{"formula": "As2O3", "sg": "Pna21, No. 33", "xc": "r²SCAN+D4", "formation enthalpy [eV per atom]": -1.3, "experiment": "As2O3 (phase not stated): formation enthalpy -157 kcal/mol (298 K)"}
{"formula": "Mg4Nb2O9", "sg": "P-3c1, No. 165", "xc": "HSE06", "formation enthalpy [eV per atom]": -2.8, "experiment": "formation enthalpy -4424 kJ/mol (powder, DSC heat of reaction of MgO with Nb2O5)"}
{"formula": "LaAuGa3", "sg": "I4mm, No. 107", "xc": "r2SCAN", "B0 [GPa]": 89}
{"formula": "PtTeS", "sg": "P63/mmc, No. 194", "xc": "r²SCAN+rVV10", "theoretical density [g/cm3]": 7.73, "E_hull (compound itself excluded from the hull) [meV/atom]": 141, "atomization energy per atom [eV per atom]": 4.19}
{"formula": "MnIn2SnP4", "sg": "I-4, No. 82", "xc": "r2SCAN", "modulus of elasticity in shear [GPa]": 31, "Young's modulus E [GPa]": 81}
{"formula": "brownmillerite-type Ca2MnAlO5", "xc": "r2SCAN", "max. atomic moment [Bohr magnetons]": 3.28, "saturation magnetisation μ_0M_s [T]": 0.43, "unsigned degree of spin polarisation at EF [%]": 100, "ferromagnetic stabilization energy relative to the lowest competing magnetic order [meV per magnetic atom]": 2}
{"formula": "Cr2WMoO8", "sg": "C2, No. 5", "xc": "r2SCAN", "cell volume per atom [Å^3/atom]": 14}
{"formula": "Ba2CuSbTe", "sg": "P63/mmc, No. 194", "xc": "HSE06", "calculated Eg^dir [eV]": 1.46}
{"formula": "Tl2SiF6", "sg": "Fm-3m", "xc": "the RPA on the volume (on PBE's orbitals)", "RPA atomic volume [Å^3/atom]": 17.08}
{"formula": "Mn3Fe3SiAs2", "sg": "P-62m, No. 189", "xc": "r2SCAN", "max. atomic moment [Bohr magnetons]": 3.28, "saturation magnetisation μ_0M_s [T]": 1.44, "unsigned degree of spin polarisation at EF [%]": 30, "ferromagnetic stabilization energy relative to the lowest competing magnetic order [meV per magnetic atom]": 34}
{"formula": "LiGaSe2", "sg": "Pmc21, No. 26", "xc": "rev-vdW-DF2", "theoretical density [g/cm3]": 4.15, "E_hull (compound itself excluded from the hull) [meV/atom]": 13, "experiment": "LiGaSe2 (Pna21): density 4.24 g/cm³ (single crystal, calculated from X-ray cell)"}
{"formula": "ThCrP", "sg": "P4/nmm, No. 129", "xc": "r2SCAN", "formation enthalpy [eV per atom]": -0.8}
{"formula": "ZnMo2O4", "sg": "Fd-3m, No. 227", "xc": "r²SCAN+U", "calculated Eg^dir [eV]": 2.59}
{"formula": "MoO(P2O7)", "sg": "P1, No. 1", "case": "element: Li", "xc": "r²SCAN+U", "average binding energy of interstitial Li [eV per atom]": 4.28, "average Li intercalation voltage [V]": 4.28, "volumetric strain ΔV/V0 due to filling with Li [%]": -0.1, "incorporated Li content x (atoms/f.u.)": 1, "decomposition energy after filling with lithium (negative if stable) [meV/atom]": 29}
{"formula": "Cs4Al3Cl13", "sg": "R3", "xc": "r²SCAN+rVV10", "formation enthalpy [eV per atom]": -2.1}
{"formula": "BaSr2Bi2", "sg": "P-3m1, No. 164", "xc": "r²SCAN+rVV10", "formation enthalpy [eV per atom]": -1.1}
{"formula": "Ti2CO", "sg": "Fd-3m, No. 227", "xc": "r2SCAN", "cell volume per atom [Å^3/atom]": 10}
{"formula": "SrSbF5", "sg": "Pbcm, No. 57", "xc": "r2SCAN", "cell volume per atom [Å^3/atom]": 15, "experiment": "volume 15.55 Å³/atom (diffraction)"}
{"formula": "CoO(OH)", "sg": "R3m, No. 160", "xc": "r²SCAN+U", "cell volume per atom [Å^3/atom]": 8, "experiment": "CoO(OH) (P63/mmc): volume 7.77 Å³/atom (diffraction)"}
{"formula": "InSn2Ge2Te", "sg": "P-3m1", "xc": "HSE06", "calculated band gap [eV]": 0.4}
{"formula": "NaLiCa2F6", "sg": "Cmc21", "xc": "r2SCAN", "cell volume per atom [Å^3/atom]": 13}
{"formula": "GdRuAl4", "sg": "Cmcm, No. 63", "xc": "r2SCAN", "theoretical density [g/cm3]": 5.57, "E_hull (compound itself excluded from the hull) [meV/atom]": 145, "atomization energy per atom [eV per atom]": 4.64, "density of states at the Fermi energy [per eV per atom]": 0.42}
{"formula": "NaH", "sg": "P63/mmc", "xc": "r2SCAN", "theoretical density [g/cm3]": 1.22, "atomization energy per atom [eV per atom]": 1.96, "experiment": "NaH (Fm-3m): density 1.39 g/cm³ (relative density), cohesive energy 91.7 kcal/mol (atomization energy per formula unit)"}
{"formula": "tetragonal trirutile CrTa2O6", "xc": "r2SCAN", "formation enthalpy [eV per atom]": -2.8}
{"formula": "Ca2Mn3O8", "sg": "C2/m, No. 12", "xc": "HSE06", "calculated Eg^dir [eV]": 3.57}
{"formula": "Fe2Co2Ge", "sg": "R-3m, No. 166", "case": "transition: Curie", "xc": "PBE linear response", "linear-response Curie–Weiss temperature ΘCW [K]": 1535, "spin-wave bandwidth (linear response) [meV]": 907}
{"formula": "LuPtSn", "sg": "F-43m, No. 216", "xc": "r2SCAN", "theoretical density [g/cm3]": 11.69, "E_hull (compound itself excluded from the hull) [meV/atom]": 11, "atomization energy per atom [eV per atom]": 5.54, "density of states at the Fermi energy [per eV per atom]": 0.82}
{"formula": "HfMnCo", "sg": "Imma, No. 74", "xc": "r2SCAN", "formation enthalpy [eV per atom]": -0.3}
{"formula": "RbAl(CN2)2", "sg": "I4/mcm, No. 140", "xc": "r2SCAN", "formation enthalpy [eV per atom]": -0.6}
{"formula": "Ba2AsI", "sg": "R-3m, No. 166", "xc": "an optimally tuned hybrid (PBE-based)", "SR exact-exchange weight from optimal tuning [%]": 28.8, "Wannier function spread (tuning orbital) [Å²]": 5.04}
{"formula": "NbVGeC", "sg": "P-3m1", "xc": "r2SCAN", "modulus of elasticity in shear [GPa]": 102, "Young's modulus E [GPa]": 261}
{"formula": "PmCuGe", "sg": "P-6m2, No. 187", "xc": "r2SCAN", "remark": "4f moments left out", "max. atomic moment [Bohr magnetons]": 0.06, "saturation magnetisation μ_0M_s [T]": 0.04, "unsigned degree of spin polarisation at EF [%]": 25}